DFT results

Q: What does DFT-PBEsol give for Ti3W2V (P4/mmm) (remark: not the ground state; doubtful)?
A: The mean atomic volume is 15.2 A^3/atom.

Task: estimate the DFT-HSE06 result for InBi2Te (P-1).
Answer: near-Fermi-level density of states (DOS, window half-width ≈ 0.4 eV) 0.235 states/eV per atom

Task: estimate the SevenNet-l3i5 (machine-learned potential) result for KB2TaO6 (R-3).
Answer: Hill shear modulus 31.91 GPa, Young's modulus (Voigt–Reuss–Hill average) 78.10 GPa, single-crystal elastic constant C11 177.0 GPa, single-crystal elastic constant C12 8.47 GPa, single-crystal elastic constant C13 24.37 GPa and single-crystal elastic constant C33 40.85 GPa

Q: What does DFT-HSE06 give for MgHfPtZn (F-43m) (+1.5% biaxial strain in the (001) plane, other dimensions held)?
A: The near-Fermi-level density of states (DOS, window half-width ≈ 0.2 eV) is 0.376 states/eV per atom, the average electron speed at the Fermi level is 5.132 10⁵ m/s, the strain energy is 6.422 meV/atom and the direction-averaged in-plane stress σip (positive for tension) is 3.829 GPa.

Q: What does DFT-PBEsol give for CaLaPdGa (F-43m)?
A: The bulk modulus B0 is 61 GPa.

Q: What does r2SCAN+D3(BJ) give for SO2 (Pmc21)?
A: The mean atomic volume is 13.6 A^3/atom.
As measured, SO2 (Aea2) has a volume of 18.45 Å³/atom (143 K, diffraction).

Q: What does DFT-HSE06 give for Li7TaO6 (R3) (-2.25% biaxial strain in the (11-20) plane)?
A: The computed smallest direct gap is 6.367 eV.

Task: estimate the DFT-r2SCAN result for Ti2C (Pbcn).
Answer: mean atomic volume 13.0 A^3/atom